LDA predicts that a neutral Zn monovacancy in B1 ZnO (Zn-rich limit, 32-atom supercell) (remark: doubtful: it includes the strain energy of another functional's geometry) has an E$_{form}$ of 3.9 eV. PET-OMat-S+D3(BJ) (machine-learned potential) predicts that Al6P2As3Sb [Cm] has a lowest optical phonon frequency at Γ (imaginary shown as negative) of 67.57 1/cm. PBE gives orthorhombic Ni1 Sn8 Zn1 [C222, no. 21] (remark: without LO-TO splitting) a highest Γ-point phonon frequency of 157 1/cm. Measurements on CaS (Fm-3m) find a smallest direct gap of 5.3 eV. WC predicts that rock salt CaS has a theoretical lowest direct bandgap of 3.010 eV. PBEsol gives Sc3Y2InAl3N9 [P31m] a ρ$_{calc}$ of 5.293 g/cm3, a mean distance to the closest neighbouring atom of 2.169 angstrom, a cell parameter a of 5.456 angstrom, a cell parameter along the c axis of 7.722 angstrom, a mean In–neighbor distance (6 nearest neighbors) of 2.329 angstrom and a mean Y–neighbor distance (6 nearest neighbors) of 2.339 angstrom. Experimentally, Bi2Se2Te (alloy, R-3m) has a band gap of 0.25 eV (ARPES at 10-80 K). HSE06@PBE predicts that skippenite (Bi2Se2Te) [R-3m] has a theoretical lowest direct bandgap of 0.951 eV. PET-OMat-S (machine-learned potential) gives the (001) surface of CoB [Pnma] (5.9 Å film) a surface formation energy of 2.9 J/m². PBE+D3(BJ) predicts that a sheet of InS [P63/mmc] (3 layers) has an energy of cleavage of 0.3 J/m². r2SCAN gives an In atom occupying a Fe lattice site in orthorhombic Fe1 Te1 [Cmme, no. 67] ((001)-oriented, in-plane biaxial strain of -2.4%, 1 of 16 sites doped) (remark: doubtful: it includes the strain energy of another functional's geometry) a substitutional energy of 1.2 eV. HSE06@PBE gives trigonal La1 O3 Y1 [P3m1, no. 156] a theoretical band gap of 5.9 eV. PBEsol gives Nb substituting for Hf in 1T-HfSe2 [P-3m1] (1 in 9) (remark: doubtful) a net spin magnetic moment per cell of 0.274 μB and a largest single-site spin moment (m$_{max}$) of 0.107 μB. PBE predicts that a neutral Ta monovacancy in hexagonal Si2 Ta1 Ti1 [P$\bar{6}$m2, no. 187] (36 atoms per supercell, pure elements as reference) (remark: doubtful: it includes the strain energy of another functional's geometry) has an E$_{form}$ of 1.9 eV. PET-OMAD-S+D3(BJ) (machine-learned potential) predicts that a 2D slab of rhombohedral Bi1 Sb1 Se1 Te2 [R3m, no. 160] (2 monolayers) has an energy of cleavage of 0.7 J/m². PBE predicts that orthorhombic B2 Fe1 Ni1 [Pmn2$_{1}$, no. 31] has an average volume per atom of 8 Å³ per atom. r2SCAN+rVV10 gives a Sn atom occupying a Sb lattice site (7-fold site) in Ir3Ge7-type Mo$_{3}$Sb$_{7}$ (with 7.14% tin) a density of states within about 0.4 eV of the Fermi energy of 0.863 states/eV per atom. PBEsol predicts that the (11$\bar{2}$0) surface plane of rhombohedral B1 In1 P2 [R3m, no. 160] (3.6 Å slab) has a mean distance to the closest neighbouring atom of 2.036 angstrom, a slab thickness between the outermost nuclei of 2.687 angstrom and a minimum nearest-neighbour distance of 1.864 angstrom. r2SCAN+D3(BJ) predicts that a 2D slab of Mo1 O8 V2 has an E$_{f}$ of -2.2 eV atom⁻¹. PBE gives the (11$\bar{2}$0) surface plane of trigonal ordered Mg$_{0.5}$Zn$_{0.5}$O [P3m1, no. 156] (9.9 Å slab) an ionization potential of 5.8 eV. LDA gives a C atom occupying a Ge lattice site in a sheet of Ge1 Se1 (biaxially strained in plane by +0.75%, doped at 1 in 16) a cell parameter a of 3.745 angstrom, a cell parameter along the b axis of 10.16 angstrom, a thickness d from the bottommost to the topmost atom of 3.224 angstrom, a mean dopant–neighbour distance over the 3 closest atoms of 1.987 angstrom and a relative variation of the area per atom of 0.000 %. HSE06@PBE gives a sheet of Al2SeS [P63mc] (3 layers) (remark: doubtful) an ionization potential of 6.2 eV. PBE predicts that a neutral Sn monovacancy (site 2 of 2) in monoclinic Ge1 Hf1 O8 Sn2 [Pm, no. 6] (24-atom simulation cell) has an average outward movement of the atoms coordinating the defect site of 0.146 angstrom and a max. displacement of host atoms of 0.380 angstrom. PBE gives the (11$\bar{2}$0) surface plane of Al1 N1 (7.8 Å slab) a surface formation energy of 2.2 J/m². PBEsol+D3 predicts that a neutral S monovacancy (site 2 of 5) in monoclinic ordered Cd$_{0.2}$Zn$_{0.8}$S [Cm, no. 8] (30 atoms per supercell, pure elements as reference) (remark: doubtful: it includes the strain energy of another functional's geometry) has an E$_{form}$ of 4.9 eV. r2SCAN+D3(BJ) predicts that orthorhombic Ti [Cmmm, no. 65] ((10$\bar{1}$0) biaxial strain, ε$_{∥}$ = +3%) has a density of states within about 0.4 eV of the Fermi energy of 1.020 states/eV per atom.